First-principles data

ordered In0.6Al0.4P0.6As0.4 (Imm2); revTPSS; calculated widest gap near the Fermi level 0.947 eV; calculated gap between filled and empty levels 0.947 eV
MgSiO3 post-perovskite (Cmcm), Ir substituting for Mg, 1 in 6; HSE06 hybrid DFT; calculated widest gap near the Fermi level 3.125 eV; calculated gap between filled and empty levels 3.125 eV; net spin moment of the cell 1 μB; largest spin moment on one atom 0.600 μB [measured: undoped MgSiO3 (enstatite, Pbca): band gap 8.8 eV (300 K, normal-incidence specular reflectance)]
ordered Cd0.6Zn0.4S (C2), sulfur-site phosphorus (P_S) (site 2 of 3), with 10% phosphorus; HSE06 hybrid DFT; calculated widest gap near the Fermi level 2.107 eV; calculated gap between filled and empty levels 0.000 eV
CsYIn2Cl6 (R3); DD-RSH-CAM; calculated widest gap near the Fermi level 5.107 eV; calculated gap between filled and empty levels 5.107 eV
Cd3ZnSe3Te (Pm), Hg substituting for Zn, 1 in 4; r2SCAN meta-GGA; calculated widest gap near the Fermi level 0.983 eV; calculated gap between filled and empty levels 0.983 eV
ordered In0.5Al0.5P0.25As0.75 (Pmm2); HSE06 hybrid DFT; calculated widest gap near the Fermi level 1.680 eV; calculated gap between filled and empty levels 1.680 eV
Mg3BN3 (P4/mmm), boron-site lead (Pb_B), on 1 of 8 sublattice sites; HSE06 hybrid DFT; calculated widest gap near the Fermi level 1.405 eV; calculated gap between filled and empty levels 0.000 eV; net spin moment of the cell 1 μB; largest spin moment on one atom 0.255 μB
Hf2TiS4Se2, 2D form; r2SCAN meta-GGA; calculated widest gap near the Fermi level 0.607 eV; calculated gap between filled and empty levels 0.607 eV
wurtzite BP; DFT (PBEsol); calculated widest gap near the Fermi level 0.825 eV; calculated gap between filled and empty levels 0.825 eV [measured: BP (F-43m): band gap 2.0 eV (298 K)]
cubic GaAs, gallium-site sodium (Na_Ga), on 1 of 16 sublattice sites; SOGGA11 (remark: doubtful: the moment doesn't fit the electron count, so bands are partly filled on this k-mesh); calculated widest gap near the Fermi level 0.600 eV; calculated gap between filled and empty levels 0.000 eV [measured: undoped GaAs (cubic, F-43m): band gap 1.42 eV (direct)]
AgTl2I3 (R-3); r2SCAN meta-GGA; calculated widest gap near the Fermi level 2.698 eV; calculated gap between filled and empty levels 2.698 eV
MgAl4O7 (C2/c), neutral aluminum self-interstitial (Al_i), simulation box of 48 atoms; TM; calculated widest gap near the Fermi level 1.740 eV; calculated gap between filled and empty levels 0.603 eV
Sn3PtS7Se (Cm), sulfur-site nitrogen (N_S) (site 4 of 5), on 1 of 14 sublattice sites; HSE06 hybrid DFT; calculated widest gap near the Fermi level 1.677 eV; calculated gap between filled and empty levels 1.677 eV; net spin moment of the cell 1 μB; largest spin moment on one atom 0.727 μB
Pb3Sn3SSe5 (P3m1); LC-ωPBE+SOC; calculated widest gap near the Fermi level 3.641 eV; calculated gap between filled and empty levels 3.641 eV
pyrochlore In2Ge2O7; vdW-DF3-opt2; calculated widest gap near the Fermi level 1.340 eV; calculated gap between filled and empty levels 1.340 eV [measured: In2Ge2O7 (C2/m): band gap 4.43 eV]
Sr2ZnNSb (P21/m), zinc-site indium (In_Zn), on 1 of 8 sublattice sites; HSE06 hybrid DFT; calculated widest gap near the Fermi level 0.543 eV; calculated gap between filled and empty levels 0.000 eV
Na4MgGe2Se6 (C2), sodium-site potassium (K_Na) (site 4 of 4), on 1 of 8 sublattice sites; HSE06 hybrid DFT; calculated widest gap near the Fermi level 2.775 eV; calculated gap between filled and empty levels 2.775 eV [measured: undoped Na4MgGe2Se6 (C2): band gap 2.53 eV]
Ti3GeO8 (P-4m2), neutral oxygen self-interstitial (O_i), simulation box of 48 atoms; r2SCAN+D3(BJ); calculated widest gap near the Fermi level 2.680 eV; calculated gap between filled and empty levels 2.680 eV
thortveitite-type Y2Si2O7, yttrium-site tantalum (Ta_Y), on 1 of 6 sublattice sites; r2SCAN meta-GGA; calculated widest gap near the Fermi level 4.143 eV; calculated gap between filled and empty levels 0.661 eV
AgCl (R3m), silver-site cadmium (Cd_Ag) (site 1 of 4), on 1 of 16 sublattice sites; r2SCAN meta-GGA; calculated widest gap near the Fermi level 1.398 eV; calculated gap between filled and empty levels 0.000 eV [measured: undoped AgCl (Fm-3m): band gap 3.0 eV]
ordered Sn0.5Ge0.5Se, neutral germanium vacancy (V_Ge) (site 1 of 2) in a sheet, simulation box of 32 atoms; HISS (remark: doubtful: the k-mesh, or the interpolation on it, may be too coarse); calculated widest gap near the Fermi level 0.870 eV
chalcopyrite CuAlS2 (I-42d), Hf substituting for Al, 1 in 10; MS1; calculated widest gap near the Fermi level 1.671 eV; calculated gap between filled and empty levels 0.474 eV [measured: undoped CuAlS2 (chalcopyrite, I-42d): band gap 3.5 eV (298 K)]
MgGaAlO4 (C2/m); HISS; calculated widest gap near the Fermi level 6.823 eV; calculated gap between filled and empty levels 6.823 eV
HgZn3SeTe3 (P3m1), Bi substituting for Te (next to 1 Hg and 3 Zn), 1 in 12; HSE06 hybrid DFT; calculated widest gap near the Fermi level 0.474 eV; calculated gap between filled and empty levels 0.000 eV